Calculated properties

* ScAl₃C₃ (space group P6₃/mmc): HSE06 computed E_gap 0.73 eV
* TiV₂C₃ (space group C2/m): r2SCAN compression modulus 302 GPa
* LaCo₂As₃ (space group P-1): r2SCAN+rVV10 maximum atomic magnetic moment μ_max 0.98 Bohr magnetons, magnetisation μ0M 0.05 T, absolute DOS spin polarization at EF 25 %
* PtMoO₅ (space group P2₁/c): r2SCAN V/N 11.1 Å³/atom
* ZnNiFeGaO₅ (space group P3m1): r2SCAN+U modulus of rigidity 56 GPa, Young's modulus 153 GPa
* Sr₃PbS (space group Cmcm): r2SCAN computed E_gap 0.00 eV
* NaCuSn₂F₁₀·2H₂O (space group P1): r2SCAN V/N 12.3 Å³/atom
* SrSiO₃ (strontium metasilicate) (space group P4/mnc), spin polarisation off: r2SCAN V/N 15.7 Å³/atom; vs lab value: SrSiO3 (C2/c): volume = 14.87 Å³/atom (293 K, diffraction)
* Cu₂MnHfS₄ (space group Pc): r2SCAN+rVV10 maximum atomic magnetic moment μ_max 4.20 Bohr magnetons, magnetisation μ0M 0.00 T, energy gain of the FM state over the most stable alternative spin configuration -28.7 meV per magnetic atom
* SrCoO₂F (space group P2₁): r2SCAN+U computed E_gap 1.87 eV
* Ac₂Ge₃ (space group I-42d): r2SCAN density 7.64 g cm⁻³, energy relative to competing phases 38 meV per atom, cohesive energy (E_coh) 4.49 eV per atom, DOS(EF) 0.45 per eV per atom
* Mg5Mn3O8 (space group R-3m): r2SCAN+U maximum atomic magnetic moment μ_max 4.23 Bohr magnetons, magnetisation μ0M 0.00 T, energy gain of the FM state over the most stable alternative spin configuration -32 meV per magnetic atom